Calculations on C substituting for N (site 2 of 3) in Hf5TiN6 in P-3m1 (16.7% C) with PBE+SOC yield a DOS within ~0.4 eV of E_F of 0.302 states/eV per atom. Calculations on trigonal C3 Mo4 Si3 W2 in P321, No. 150 with SCAN yield a DOS within ~0.4 eV of E_F of 0.415 states/eV per atom. With PBEsol, we obtain for a neutral La-on-Pd antisite (6-fold site) in hexagonal La1 Pd5 in P6/mmm, No. 191 (36-atom host supercell) a DOS within ~0.4 eV of E_F of 0.627 states/eV per atom. With revTPSS, we obtain for a Zr-for-Ta substitution (site 1 of 2) in monoclinic C4 Nb1 Ta4 V1 in C2/m, No. 12 (dopant: Zr, 25%) a DOS within ~0.4 eV of E_F of 0.306 states/eV per atom. Calculations on a B-for-N substitution (site 1 of 3) in rhombohedral N5 Ti4 Zr1 in R-3m, No. 166 (dopant: B, 20%) with PBEsol yield a DOS within ~0.4 eV of E_F of 0.373 states/eV per atom. Calculations on monoclinic As12 Fe2 Ir2 La1 in C2/m, No. 12 with PBEsol yield a DOS within ~0.4 eV of E_F of 0.292 states/eV per atom. With r²SCAN, we obtain for MgCNi3 in Pm-3m (remark: doubtful) a DOS within ~0.4 eV of E_F of 0.651 states/eV per atom. Calculations on a P-for-S substitution (site 2 of 3) in trigonal Cd6 S5 Se1 in P-3m1, No. 164 (1/15 substitution) with r2SCAN+rVV10 (remark: doubtful) yield a DOS within ~0.4 eV of E_F of 0.147 states/eV per atom. With PBE+D3(BJ), we obtain for B4N2AsP in P1 (remark: doubtful: it relaxed to a cell whose proportions differ from the given one's by over 8%) a DOS within ~0.4 eV of E_F of 0.140 states/eV per atom and a mixing energy relative to B2NP and B2NAs in the Cm structure of 6.443 meV per atom. With PBE, we obtain for a neutral Si vacancy (site 3 of 4) in trigonal C4 Ge1 Si4 Sn1 in P3m1, No. 156 (30-atom host supercell) a DOS within ~0.4 eV of E_F of 0.239 states/eV per atom. Calculations on hexagonal In1 Mn1 O3 in P63/mmc, No. 194 with vdW-DF (remark: not the ground state) yield a DOS within ~0.4 eV of E_F of 0.164 states/eV per atom, an electron spin polarization in an energy window around E_F of 5.18 % and a largest on-site spin moment of 3.451 μ_B. As measured, In1 Mn1 O3 (hexagonal manganite, P63cm) has an ordered moment of 3.25 μB (for Mn, 1.5 K, neutron powder diffraction). With r2SCAN+D3(BJ), we obtain for a neutral As-on-Ga antisite in trigonal Al1 As1 Ga1 N1 in P3m1, No. 156 (36-atom host supercell) a DOS within ~0.4 eV of E_F of 0.070 states/eV per atom.